Simulation summary

When CaY2SnN in P4/mmm is calculated with vdW-DF3-opt2, the volume is 22 Å³/atom. We ran BEEF-vdW on chalcostibite copper antimony disulfide (at 6 gigapascals) and found that its volume is 20 Å³/atom. Measurements on CuSbS2 (Pnma) at ambient pressure find a volume of 20.70 Å³/atom (diffraction). We ran LDA on rhombohedral CdS (cadmium sulfide) in R3m (+1.5% isotropic strain within the (0001) plane) and found that its volume is 24 Å³/atom. Experiment gives unstrained CdS (F-43m) a volume of 24.81 Å³/atom (diffraction). When D022 tantalum trialuminide (-0.5% isotropic strain within the (100) plane) is calculated with r2SCAN, the volume is 16 Å³/atom. As measured, unstrained TaAl3 (I4/mmm) has a volume of 15.75 Å³/atom (293 K, diffraction).